Simulation summary

DFT (PBE) gives niobium a cell volume per atom of 18.3 A^3/atom. As measured, it has a volume of 18.56 Å³/atom (diffraction).
PET-OMat-S (machine-learned potential) gives HfVO$_{4}$ in I-4m2, tetragonal (under biaxial strain of -3% in the (001) plane) a cell volume per atom of 12.6 A^3/atom.
MACE-MPA-0+D3(BJ) (machine-learned potential) predicts that Na3As-type sodium phosphide has a cell volume per atom of 22.2 A^3/atom. In the lab, Na3P (P63/mmc) shows a volume of 23.32 Å³/atom (165 K, diffraction).
PET-OMat-S (machine-learned potential) gives TaNbO$_{5}$ in P2$_{1}$/m, monoclinic (-3.6% [010] uniaxial strain) a cell volume per atom of 14.2 A^3/atom.
DFT (PBE) predicts that InAlO$_{3}$ in R3, rhombohedral has a cell volume per atom of 11.6 A^3/atom.
r2SCAN meta-GGA predicts that Pd$_{3}$Nb$_{2}$Te$_{8}$ in Pbam, orthorhombic has a cell volume per atom of 28.1 A^3/atom.
vdW-DF-C09 gives VTiGe2 in Cmmm a cell volume per atom of 15.0 A^3/atom.
Stillinger-Weber (force field) predicts that Zn$_{4}$SeS$_{3}$ in P-43m, cubic has a cell volume per atom of 20.8 A^3/atom.
Stillinger-Weber (force field) gives zinc-blende cadmium selenide in F-43m, cubic a cell volume per atom of 27.7 A^3/atom. In experiments on CdSe (P63mc), the volume is 28.05 Å³/atom (diffraction).
DFT (PBEsol) predicts that CdHgZnSe3 in C2221 has a cell volume per atom of 26.4 A^3/atom.
MACE-MPA-0 (machine-learned potential) gives LiZn in I4$_{1}$/amd, tetragonal a cell volume per atom of 14.7 A^3/atom. Measurements on LiZn (Fd-3m) find a volume of 15.14 Å³/atom (diffraction).
MEAM (force field) predicts that Co5Pd in Amm2 (+1.5% biaxial strain in the (001) plane) has a cell volume per atom of 12.1 A^3/atom.